Sn2HfGeSi2N8 [Cm], +1.6% uniaxial strain along [001] | SevenNet-0+D3(BJ) (machine-learned potential) | volume 11.1 Å³/atom
monoclinic KMnV<sub>2</sub>O<sub>7</sub> [P2/c] | PBE+U | volume 12.9 Å³/atom
hexagonal La<sub>2</sub>O<sub>3</sub> [P-3m1] | LDA+U | volume 15.6 Å³/atom [observed: La2O3 (Ia-3): volume 18.62 Å³/atom (diffraction)]
L12 Fe<sub>3</sub>Pd | EAM (force field) | volume 12.7 Å³/atom [observed: volume 13.91 Å³/atom (diffraction)]
monoclinic ordered Ge<sub>0.25</sub>Si<sub>0.75</sub>O<sub>2</sub> [P2/m], +2% isotropic strain within the (001) plane | DFT (PBEsol) | volume 8.4 Å³/atom
rhombohedral MnTiO<sub>3</sub> [R3c], -3% isotropic strain within the (0001) plane | DFT (PBE) | volume 10.5 Å³/atom [observed: unstrained MnTiO3 (R-3): volume 10.89 Å³/atom (diffraction)]
tetragonal PbCaNb<sub>2</sub>O<sub>6</sub> [P4/mmm] | MACE-MPA-0 (machine-learned potential) | volume 13.5 Å³/atom
W2MoO9 [P4/mmm], at 5 GPa | PET-OMAD-S (machine-learned potential) | volume 13.4 Å³/atom
SnGeS2Se2 [Pm], +1.6% uniaxial strain along [001] | DFT-LDA | volume 21.6 Å³/atom
orthorhombic ordered Sn<sub>0.5</sub>Si<sub>0.5</sub>O<sub>2</sub> [C222<sub>1</sub>] | DFT (PBEsol) | volume 16.1 Å³/atom
trigonal Hf<sub>2</sub>GeO<sub>6</sub> [P-3m1] | DFT (PBEsol) | volume 10.2 Å³/atom
rhombohedral Sb<sub>2</sub>Te<sub>3</sub> [R-3m], at p = 1 GPa | PBE+D3 | volume 31.9 Å³/atom [observed: Sb2Te3 (R-3m) at ambient pressure: volume 31.24 Å³/atom (diffraction)]